{"compound": "wolframite-type FeWO4", "observed": "formation enthalpy -1155 kJ/mol (298 K)", "method": "DFT (PBE)", "formation energy [eV per atom]": -1.8}
{"compound": "delafossite CuAlO2", "space_group": "R-3m", "observed": "electronic permittivity 5.1 (single crystal, in the basal plane, fit to refractive-index dispersion from interference fringes)", "method": "PBE+D3", "electronic permittivity": 5.65}